{"compound": "Mg2AlSi2", "space_group": "Immm", "method": "MACE-MPA-0 (machine-learned potential)", "bulk modulus B0 [GPa]": 57}
{"compound": "ordered Ba0.5Sr0.5Mg2.5Hg2.5", "space_group": "Pmmm", "method": "PET-OMat-S (machine-learned potential)", "bulk modulus B0 [GPa]": 33}
{"compound": "TiWCo2Si4", "space_group": "P2/m", "method": "PET-OMat-S (machine-learned potential)", "bulk modulus B0 [GPa]": 169}
{"compound": "fcc argon", "space_group": "Fm-3m", "method": "rVV10", "bulk modulus B0 [GPa]": 5, "experiment": "bulk modulus = 2.65 GPa (low-temperature)"}